Simulation summary

According to r2SCAN, RbK₂GaO(O₂)₂ [Cmc2₁] has a bulk modulus B0 of 43 GPa.

At the r2SCAN level, HfMo₂O₈ [P6₃/m] shows a net magnetization of 0.0 μB per atom.

At the r2SCAN level, RbTlCa₂Re₂O₁₀ [P4/nmm] shows a G-modulus of 9 GPa and a Young modulus of 26 GPa.

At the a learned potential, harmonic, on a structure that the potential relaxed and DFT didn't level, TlAg31S16 [Amm2] shows a frequency of the softest zone-centre optic mode with a machine-learning interatomic potential (negative when imaginary) of -21 cm^-1, a ML-potential frequency of the top Gamma-point phonon excluding the LO shift of 327 cm^-1, a lowest vibrational wavenumber among modes that double the unit cell (machine-learned force field, negative when imaginary) of -20 cm^-1, a largest imaginary phonon frequency from a machine-learning potential (given as negative, 0 if none) of -21 cm^-1 and a highest phonon frequency from a machine-learned interatomic potential of 328 cm^-1.

At the r2SCAN level, a boron interstitial defect in Y₅Rh₂Pd₁₃ [P4/mmm] shows a binding energy Eb of one inserted B atom of 3.15 eV, an excess volume of the cell with one added B atom over the pristine cell of 4.6 Å3 and a change in total magnetization of the cell upon insertion of one B atom of 2.95 Bohr magnetons.

According to r2SCAN, MgZr₄O₉ [C2/m] has a net magnetization of 0.0 μB per atom.

According to r²SCAN+rVV10, arsenopyrite-type RuSbS has a formation enthalpy of -0.6 eV atom⁻¹.

According to rev-vdW-DF2, Rb₂Li₃CuSeS₂ [C2/m] has an average volume per atom of 21 Å3/atom.

According to HSE06, La₃Sb₅O₁₂ [I4̄3m] has a computed smallest valence-to-conduction band separation at the same k-point of 4.31 eV.

According to r²SCAN+U, NaV₂O₄ [Pmmn] has an average volume per atom of 12 Å3/atom. Experiment gives NaV2O4 (C2/c) a volume of 11.58 Å³/atom (293 K, diffraction).

At the r²SCAN+rVV10 level, norbergite-type Al₃BO₆ shows a G-modulus of 152 GPa and a Young modulus of 374 GPa.

According to r2SCAN, Pd9Si2 [Pnma] has a net magnetization of 0.0 μB per atom.

At the r²SCAN+rVV10 level, Li8Zn4GaGe2VS16 [I-4] shows a formation enthalpy of -1.1 eV atom⁻¹.

At the r²SCAN+rVV10 level, NiPS3 [C2/m] shows a formation enthalpy of -0.4 eV atom⁻¹.

According to r2SCAN, NaTcO₂ [R3̄m] (remark: the magnetic order is undecided) has a net magnetization of 0.5 μB per atom.

According to a learned potential, on slabs that it relaxed and DFT didn't, KZrBi [I4/mmm] (face: (0 0 1)) has an area-weighted surface energy of the Wulff shape (MLIP-relaxed slabs, no DFT relaxation) of 0.36 J/m2, a Wulff area fraction of the main facet family from slabs relaxed with a machine-learning potential but not with DFT of 64 %, a Wulff shape flatness (MLIP-relaxed slabs, no DFT relaxation) of 3.72, a Wulff shape elongation (MLIP-relaxed slabs, no DFT relaxation) of 1, an equilibrium morphology sphericity (slabs optimised by ML potential, not by DFT) of 0.70 and an area fraction of {001} facets in the Wulff shape (MLIP-relaxed slabs, no DFT relaxation) of 64 %.

According to r2SCAN, the (201̄) face of Mo₃GaSi₅ [C2] has an E_vac − EF of 4.5 eV.

At the r2SCAN level, LaScSe2S [Pnma] shows a crystal density of 5.00 g/cc and an energy of cohesion of 5.46 eV atom⁻¹.

According to HSE06, BeGa₂O₄ [Cc] has a computed smallest valence-to-conduction band separation at the same k-point of 4.95 eV.

According to r2SCAN, the (100) surface of L12 ZrRh3 [Pm-3m] has a surface energy per unit area of 2.5 J/m2.

According to r²SCAN+rVV10, ZnAlPSe [R3m] has a crystal density of 3.94 g/cc, a formation energy ΔEcp relative to the most competing phases of 16 meV atom⁻¹ and an energy of cohesion of 3.68 eV atom⁻¹.

At the HSE06 level, La₆MgO₄(PO₄)₄ [P1̄] shows an ion-clamped dielectric constant of 3.25, a lowest optical phonon frequency ω_opt(Γ) of 57 cm^-1 and a maximum zone-center phonon frequency with LO-TO splitting of 1171 cm^-1.

According to r²SCAN+rVV10, against HSE06's band edges, substitutional phosphorus on the sulfur site in orpiment (As₂S₃) has a defect donor level below the conduction band edge of 1.58 eV, an EA − EV of 1.41 eV, a depth of the defect's deepest level from the nearer band edge of 1.31 eV, an acceptor PL peak energy of 1.02 eV and a classical capture barrier of 0.65 eV.

According to r2SCAN, PaTaC₂ [Pnma] has a G-modulus of 154 GPa and a Young modulus of 385 GPa.

According to r2SCAN, Y4GaTe3 [P2/c] has an average volume per atom of 29 Å3/atom.

According to r2SCAN, a neutral manganese monovacancy in MnCoAl₂ [R3̄m] has a vacancy-induced Δμ_tot of 0.40 Bohr magnetons.

According to HSE06, (H₃O)Cd(HCl)I₂Cl [C2/m] has a computed Eg of 3.4 eV.

According to r2SCAN, BeSiN2 [Pca21] has an average volume per atom of 8 Å3/atom. When BeSiN2 (Pna21) is measured, the volume is 8.36 Å³/atom (diffraction).

According to r2SCAN, Cs₂Rb₆K₆Si₄Te₃F₂₄ [R3̄m] has a formation enthalpy of -3.0 eV atom⁻¹.

According to r2SCAN, NaTaN₂ [P2/c] has a formation enthalpy of -1.1 eV atom⁻¹.

According to r2SCAN, La5O6 [C2/m] has a formation enthalpy of -3.2 eV atom⁻¹.

At the r2SCAN level, HfVO₄ [C2/m] shows an average volume per atom of 12 Å3/atom.